First-principles data

Within DFT-HSE06, Ag2BeGeSe4 (I-4) is found to have an E$_{form}$ of -0.45 eV/atom.
Mg2P2Se6 (R-3) was studied in vdW-DF-cx, where its mean atomic volume equals 23.6 Å³/atom. Measurements on it find a volume of 23.91 Å³/atom (diffraction).
Within r²SCAN+rVV10, a (010) slab of CdNdCsTe$_{3}$ (Cmcm) is found to have a surface formation energy of 0.28 J m-2.
Within r²SCAN+rVV10, LiSbS$_{2}$ (R$\bar{3}$) is found to have a net magnetization of 0.00 μ_B/atom.
Within a learned potential (on structures that it relaxed and DFT didn't), Cu$_{3}$NaO$_{2}$ (Ibam) (ion: O, by: vacancy, directions: 1) (remark: here with no correction for the supercell's size) is found to have a diffusion barrier of oxygen vacancies along the easiest route, computed with a machine-learning force field (MLFF) of 1.54 eV.
Within DFT-r2SCAN, VZr$_{3}$Ba$_{2}$F$_{20}$ (P1) is found to have an E$_{form}$ of -3.92 eV/atom.
Within DFT-HSE06, Ti$_{3}$CaO$_{7}$ (Pnma) is found to have a formation energy E$_{f}$ of the most favorable swap defect between two different elements of 0.89 eV.
Within r²SCAN+rVV10, a (10$\bar{1}$7) slab of NiB$_{4}$ (R$\bar{3}$m) (no spin) is found to have an electron work function of 5.51 eV.
Within r²SCAN+rVV10, Cs3Y3HgCd2Se9 (Cmcm) is found to have a crystal density of 5.36 g/cc, a ΔE vs. competing phases of 0 meV per atom and a cohesive energy of 3.96 eV/atom.
magnesia (Fm$\bar{3}$m) was studied in r²SCAN+rVV10, where its electron effective mass m* equals 0.38 m_e.
Within band alignment (HSE06, as a correction to r²SCAN), a (110) slab of VLa$_{3}$O$_{6}$ (Cmc2$_{1}$) (remark: about 0.8 eV more on a face of like energy) is found to have a HSE06 valence band offset (hole barrier) from InP of -2.47 eV and a minimum carrier injection barrier from InP at the lowest-energy surface in HSE06 of -2.47 eV.
RuBi$_{15}$Y$_{16}$O$_{48}$ (P1) was studied in DFT-r2SCAN, where its E$_{form}$ equals -2.50 eV/atom.